formula	symmetry	system	method	remark	result	observed
CaPdAgGa	R3m	-	PBEsol	-	electronic DOS in a window of about ±0.2 eV centered on the Fermi energy 0.485 states/eV per atom; mean magnitude of the group velocity on the Fermi surface 7.202 10⁵ m/s; G_Hill 24.98 GPa; Young's modulus (Voigt–Reuss–Hill average) 65.30 GPa; elastic tensor component C11 131.1 GPa; elastic tensor component C12 71.46 GPa	-
AuRhWV	Pmmm	-	LDA	-	formation enthalpy -0.05 eV atom⁻¹	-
CdLaZn4	P4/mmm	-	PET-OMAD-S (machine-learned potential)	-	volume per atom 18.3 Å3/atom	-
BaNb2O6	P4/mmm	-	r2SCAN	-	volume per atom 14.2 Å3/atom	BaNb2O6 (P21/c): volume 13.86 Å³/atom (diffraction)
ScLaNa2SeS3	Pm	-1% biaxial strain in the (010) plane	PBEsol	without LO-TO splitting	top zone-centre optical mode 279 1/cm	-
PdScP	P-62m	-	HISS	-	theoretical VBM–CBM gap 0.00 eV	-
Ti3ZrHf2N6	C2/m	at 12 GPa	PBEsol	-	volume per atom 10.0 Å3/atom	-
Rb2AsF5	I4mm	-	PBEsol	-	volume per atom 19.3 Å3/atom	-
CsCl-type RuZr	-	-	r2SCAN	-	volume per atom 17.3 Å3/atom	volume 17.16 Å³/atom (diffraction)
PtRu2Y3	P4/mmm	-	r2SCAN	-	electron-phonon resistivity at 300 K 7.1 μΩ-cm	-
MgGeP2	P-4m2	-	PBEsol	-	lowest zone-centre optic mode frequency (negative when imaginary) 91.05 1/cm; average lattice thermal conductivity at 300 K 22.68 W/m-K; κ_L perpendicular to c at 300 K 26.54 W/m-K; c-axis lattice thermal conductivity at 300 K 14.95 W/m-K; mean κ_lat of the monoisotopic crystal at T = 300 K 23.89 W/m-K	-
MoV4	R-3m	at 12 GPa	LDA	-	electronic DOS in a window of about ±0.2 eV centered on the Fermi energy 1.200 states/eV per atom	-
CuAg2Pd	I4/mmm	-	HSE06	-	elastic tensor component C33 140.3 GPa; elastic tensor component C44 55.22 GPa; ν_VRH 0.365; longitudinal sound velocity v_l (polycrystalline) 3.941 km/s; shear sound speed (polycrystalline) 1.819 km/s; elastic-constant Debye temperature T_D 244.1 K	-
Al2LaSi2	P-3m1	-	HISS	-	electronic DOS in a window of about ±0.2 eV centered on the Fermi energy 0.319 states/eV per atom	-
SnCdGeO5	C2/c	-	PBEsol	-	formation enthalpy -1.58 eV atom⁻¹	-
ordered Sn0.5Ge0.25Si0.25	R3m	-	HSE06	-	electronic DOS in a window of about ±0.2 eV centered on the Fermi energy 0.042 states/eV per atom	-
ordered Ga0.2Al0.8P	I-4m2	on the lattice of GaAl4As5	PBEsol	-	static dielectric constant ε_0 12.0	-
ordered Mg0.25Zn0.75Se0.75Te0.25	P3m1	-	r2SCAN	-	formation enthalpy -0.90 eV atom⁻¹	-
GeGa2Te4	R-3m	-	LDA	-	electronic DOS in a window of about ±0.2 eV centered on the Fermi energy 0.355 states/eV per atom; G_Hill 12.68 GPa; Young's modulus (Voigt–Reuss–Hill average) 34.39 GPa; elastic tensor component C11 84.09 GPa; elastic tensor component C12 38.72 GPa; elastic tensor component C13 26.64 GPa	-
GaPdLaN	P4/nmm	-	PBEsol	without LO-TO splitting	top zone-centre optical mode 576 1/cm	-
Ta2Zr3	Fmmm	-	PBEsol	-	formation enthalpy 0.09 eV atom⁻¹	-
Ge2N2O	Cmc21	+2% uniaxial strain along [010]	r2SCAN	without LO-TO splitting	top zone-centre optical mode 913 1/cm	-
AlAs	P42/mnm	-3.6% uniaxial strain along [110], other dimensions held	optPBE-vdW	-	strain energy per atom 9.478 meV/atom; axial stress under uniaxial loading (tensile positive) -3.365 GPa	-
Ag3SbTe4	I-42m	-	r2SCAN+D3(BJ)	-	electronic DOS in a window of about ±0.2 eV centered on the Fermi energy 0.142 states/eV per atom	-
SnSr6O8	Fm-3m	-	LDA	-	theoretical E_g^dir 2.423 eV	-
YHfNbO6	P-31c	-	PBEsol	-	G_Hill 73.63 GPa; Young's modulus (Voigt–Reuss–Hill average) 191.1 GPa; elastic tensor component C11 313.6 GPa; elastic tensor component C12 150.4 GPa; elastic tensor component C13 104.7 GPa	-
AgZr2Si	P4/mmm	on the lattice of Zr2AgAl	HISS	-	electronic DOS in a window of about ±0.2 eV centered on the Fermi energy 0.698 states/eV per atom; mean magnitude of the group velocity on the Fermi surface 4.040 10⁵ m/s	-
In2Al3As2Sb3	R3m	-	SevenNet-0 (machine-learned potential)	-	G_Hill 16.92 GPa; Young's modulus (Voigt–Reuss–Hill average) 45.26 GPa; elastic tensor component C11 69.90 GPa; elastic tensor component C12 35.25 GPa; elastic tensor component C13 33.35 GPa; elastic tensor component C33 72.92 GPa	-
LiRh2Zr	P4/mmm	-	HSE12s	-	electronic DOS in a window of about ±0.2 eV centered on the Fermi energy 0.340 states/eV per atom; mean magnitude of the group velocity on the Fermi surface 6.711 10⁵ m/s	-
Cd2AsI	I-42d	at 2 GPa	r2SCAN	-	volume per atom 32.2 Å3/atom	-
FrLiZnTeSe	C2221	-	PBEsol	without LO-TO splitting	top zone-centre optical mode 366 1/cm	-
Ir3WO8	Immm	-	vdW-DF2	-	electronic DOS in a window of about ±0.4 eV centered on the Fermi energy 0.446 states/eV per atom; largest local spin magnetic moment μ_spin 0.000 μB	-